Computed values

According to DFT-HSE06, V2Rh3 [Immm] has a ΔE_f of -0.47 eV atom⁻¹.
According to DFT-PBEsol, 3C-SiC [#216] (+4.5% (111) biaxial strain) has a strain energy of 69.72 meV per atom and a mean in-plane stress σ_∥ (positive = tensile) of 21.95 GPa.
At the DFT-HSE06 level, W2Al intermetallic [#164] shows a cell volume per atom of 15.4 A^3/atom.
According to DFT-PBEsol, Zr6AgIn [Pm-3] has a cell volume per atom of 21.0 A^3/atom.
According to PET-OMAD-S (machine-learned potential), TaMo intermetallic [#65] has a B_0 of 218 GPa.
According to DFT-HSE06, Sn2ZnSSe2 [#156] has a computed minimum vertical band gap of 1.106 eV.
According to DFT-r2SCAN, InTi2C [R3m] (remark: without LO-TO splitting) has an ω_max(Γ) of 633 cm⁻¹.
According to DFT-PBEsol, TaIrPtNi intermetallic [#119] has a frequency of the lowest Γ-point optical mode (negative values denote imaginary frequencies) of 119.6 cm⁻¹, a phonon contribution to the basal-plane electrical resistivity at 300 K of 19.46 μΩ-cm, a phonon contribution to the c-axis resistivity at 300 K of 11.11 μΩ-cm, a total EPC strength λ of 0.277 and an average distance an electron travels between collisions at 300 K of 8.025 nm.
According to SevenNet-l3i5 (machine-learned potential), MgAl2HfO6 (magnesium aluminum hafnium oxide) [#146] has a ΔE_f of -3.06 eV atom⁻¹.
At the PBEsol+DMFT level, ZrTiW [Imma] shows a maximum long-time d-shell magnetic moment in the paramagnetic phase of 0.147 Bohr magnetons, a maximum instantaneous local moment of a d shell of 1.609 Bohr magnetons and a quasiparticle mass enhancement of 1.068.
At the DFT-r2SCAN level, Al3BN2P2 [#115] (remark: doubtful) shows an electron band mass of 0.37 m₀.
At the DFT-r2SCAN level, HfTiZnGa intermetallic [#119] shows a frequency of the lowest Γ-point optical mode (negative values denote imaginary frequencies) of 155.2 cm⁻¹.
At the PET-OMat-S+D3(BJ) (machine-learned potential) level, Na3WO3F3 [#146] shows a second-order elastic constant C44 of 27.57 GPa, a ν (Hill average) of 0.282, a longitudinal wave speed c_L in a polycrystal of 4.399 km/s, a transverse sound velocity v_t of the polycrystalline aggregate of 2.424 km/s and a Debye temperature from elastic constants of 337.4 K.
At the DFT-HSE06 level, K2ZrWO6 (potassium zirconium tungsten oxide) [#225] (remark: doubtful) shows an electron band mass of 0.47 m₀.
According to DFT (LDA), gamma-InSe [#160] (under +1.12% shear between [1-100] and [11-20]) (remark: without LO-TO splitting) has an ω_max(Γ) of 230 cm⁻¹. In the lab, unstrained InSe (gamma (layered), R3m) shows a highest zone-centre phonon of 227 cm⁻¹ (Raman).
At the rMS-RPBEl level, Sn2S2SeTe [P3m1] (remark: doubtful: it includes the strain energy of another functional's geometry) shows a ΔE_f of -0.16 eV atom⁻¹.
At the DFT-HSE06 level, HfTiCu intermetallic [#129] (remark: without LO-TO splitting) shows an ω_max(Γ) of 306 cm⁻¹.
According to DFT-HSE06, BeMg2ZnS4 (beryllium magnesium zinc sulfide) [#111] (remark: doubtful: it includes the strain energy of another functional's geometry) has a formation energy referenced to the P-43m phases of BeZn3S4 and BeMg3S4 of 5.675 meV per atom.
At the DFT-PBEsol level, NbRuMo2 intermetallic [#123] shows a B_0 of 265 GPa.
According to PET-OMat-S (machine-learned potential), Hf4Nb3 intermetallic [#139] has a frequency of the lowest Γ-point optical mode (negative values denote imaginary frequencies) of 51.85 cm⁻¹.
At the DFT-HSE06 level, Y4BiP2Se [#10] shows a computed bandgap energy of 0.00 eV.
According to DFT-HSE06, CaInVF6 (calcium indium vanadium fluoride) [#149] (-2.25% uniaxial deformation along [0001]) has a magnetization M of 0.22 μB/atom.
At the DFT-HSE06 level, YScAl2O6 [R-3] shows a computed minimum vertical band gap of 6.718 eV.
At the rMS-RPBEl level, TaPt intermetallic [#123] shows a ΔE_f of -0.71 eV atom⁻¹.